Calculated properties

Calculations on AgCo3 (#47) with PET-OMat-S (machine-learned potential) (remark: without LO-TO splitting) yield an ω_max(Γ) of 252 cm-1.
Experimentally, CsF (Fm-3m) has a highest zone-centre phonon of 127 cm⁻¹ (film, far-infrared transmission). Calculations on rock-salt CsF (#225) with PBE+D3(BJ) (remark: without LO-TO splitting) yield an ω_max(Γ) of 112 cm-1.
With DFT-r2SCAN, we obtain for Al2ScN3 (#156) (constrained to the Al2GaN3 lattice) (remark: without LO-TO splitting) an ω_max(Γ) of 906 cm-1.
With SevenNet-l3i5 (machine-learned potential), we obtain for ReCoNiAl (P4mm) (remark: without LO-TO splitting) an ω_max(Γ) of 356 cm-1.
With PET-OMat-S (machine-learned potential), we obtain for TiW5N6 (#162) (remark: without LO-TO splitting) an ω_max(Γ) of 612 cm-1.
With PET-OMAD-S (machine-learned potential), we obtain for Zn2AsBr (R3m) (+1.5% uniaxial strain along [11-20]) (remark: without LO-TO splitting) an ω_max(Γ) of 268 cm-1.
Calculations on GeSi5 (#44) (at 2 GPa) with PET-OMat-S (machine-learned potential) (remark: without LO-TO splitting) yield an ω_max(Γ) of 508 cm-1.
Calculations on delafossite AgTaN2 (R-3m) with PET-OMat-S (machine-learned potential) (remark: without LO-TO splitting) yield an ω_max(Γ) of 706 cm-1.